Compound & Symmetry & Case & expt. & Theory & Remark & Result \\
\hline
Bi2InGaO6 & P-6m2 & - & - & MACE-MPA-0 (machine-learned potential) & - & volume 14.7 Å³ per atom \\
calcite-type ScBO3 & R-3c & - & - & CHGNet 0.3.0 (machine-learned potential) & without LO-TO splitting & top optical phonon 1119 cm⁻¹ \\
PbBi & C2/m & -1% uniaxial strain parallel to [100] & - & DFT (PBE) & - & longest distance from Pb to its first shell of neighbours 3.405 Å; mean transverse strain 0.452 % \\
Mn₂S₃O₈ & C2/c & - & - & r2SCAN meta-GGA & - & net moment 0.00 μB per atom \\
Ge₃TiO₈ & P4̄3m & - & - & DFT (PBEsol) & - & density 5.913 g/cm³; mean distance to the nearest neighbour 1.930 Å; lattice constant a 4.800 Å; mean distance from the Ge site to its 8 nearest neighbours 2.081 Å \\
Hf₄ZrC₂N₃ & Imm2 & biaxially strained by -3% in the (001) plane & - & DFT (PBE) & - & longest distance from N to its first shell of neighbours 2.330 Å; strain normal to the (001) plane 1.906 % \\
3R-MoSSe & - & - & MoSSe (P3m1): highest zone-centre phonon 442 cm⁻¹ (film, 1 layer, 10 K, Raman) & r2SCAN+D3(BJ) & without LO-TO splitting & top optical phonon 444 cm⁻¹ \\
Sn₃Ge₃Si₂ & Pmm2 & - & - & PET-OMat-S (machine-learned potential) & - & volume 27.4 Å³ per atom \\
SiGe & Imm2 & +1.6% [100] uniaxial strain, lateral dimensions fixed & - & DFT (PBEsol) & - & energy relative to the unstrained cell 2.608 meV/atom; uniaxial stress, positive in tension 2.541 GPa \\
rhombohedral BiFeO3 & R3c & +1% uniaxial strain along [0001] & BiFeO3 (perovskite): saturation moment per atom 0.01 μB (in a saturating field, 5 K, weak ferromagnetism of canted antiferromagnet, epitaxial film, SQUID magnetometry) & DFT-LDA & not the ground state & net moment 0.82 μB per atom \\
Y₂PtZn & P4/mmm & biaxially strained by +0.5% in the (001) plane & - & BLYP & - & calculated band gap 0.00 eV \\
SnTiSe₂Te₂ & P3m1 & - & - & r2SCAN+rVV10 & - & calculated band gap 0.00 eV \\